Calculated properties

compound	space group	case	functional	volume [Å³/atom]	expt.
HfMgO3	R-3	-	r²SCAN+rVV10	11	-
W3Ta	Immm	-	r2SCAN meta-GGA	16	-
W2CrAlO8	Cm	-	r²SCAN+U	10	-
MgCaS2	R-3m	-	HSE06 hybrid DFT	20	-
lammerite (Cu3As2O8)	P21/c	-	r²SCAN+U	11	volume = 11.37 Å³/atom (diffraction)
Li4Ti5O12	C2/c	-	HSE06 hybrid DFT	10	-
Co4Hf3Si4	Immm	no spin	r2SCAN meta-GGA	14	-
PbFCl-type BaClF	-	-	HSE06 hybrid DFT	24	volume = 23.56 Å³/atom (diffraction)
Zr6MgO12	R-3	-	r²SCAN+rVV10	12	-
Nb2AcCsO7	P4/mmm	-	HSE06 hybrid DFT	16	-
Cu2MgSiTe4	I-4	-	HSE06 hybrid DFT	28	-
USrBa2O6	P21/c	-	r2SCAN meta-GGA	17	-